DFT results

Ni4N (tetranickel nitride) in Pm-3m, cubic, under biaxial strain of -2.4% in the (001) plane, other dimensions fixed | PET-OMat-S (machine-learned potential) (remark: without LO-TO splitting) | highest zone-center phonon 657 cm⁻¹
GaAl2N3 in I4/mmm, tetragonal, at 10 gigapascals | LDA | calculated band gap 2.75 eV; vs expt.: GaAl2N3 (alloy, P63mc): band gap = 4.87 eV (film, optical transmittance and reflectance)
ordered Mg0.5Zn0.5Se in P3m1, trigonal, at 3 gigapascals | r²SCAN | mean lattice thermal conductivity at 300 K 12.83 W/(m K) | lattice thermal conductivity across the c axis at 300 K 13.81 W/(m K) | lattice thermal conductivity along the c axis at 300 K 10.88 W/(m K) | mean lattice thermal conductivity at 300 K with a single isotope of each element 13.62 W/(m K)
TiCu3 in Pm-3m, cubic | WC | magnetic moment 0.25 μB per atom
HfZrN in Pmn2_1, orthorhombic | GGA-PBEsol | phonon-limited resistivity at 300 K 27.7 μΩ cm
MgPd2Ga in P4/mmm, tetragonal | r²SCAN (remark: doubtful: it relaxed to a cell whose proportions differ from the given one's by over 8%) | density of states within about 0.2 eV of the Fermi level 0.355 states/eV per atom | mean Fermi velocity 7.844 10⁵ m/s | shear modulus (Hill average) 34.13 GPa | Young's modulus (Hill average) 94.35 GPa | elastic constant C11 205.7 GPa | elastic constant C12 69.75 GPa
VPtGe in P21/m | PET-OMat-S (machine-learned potential) | lowest optical phonon at the zone centre (negative if imaginary) 89.98 cm⁻¹
RhNiCuGa in F-43m, cubic | AM05 | density of states within about 0.2 eV of the Fermi level 0.348 states/eV per atom | mean Fermi velocity 5.038 10⁵ m/s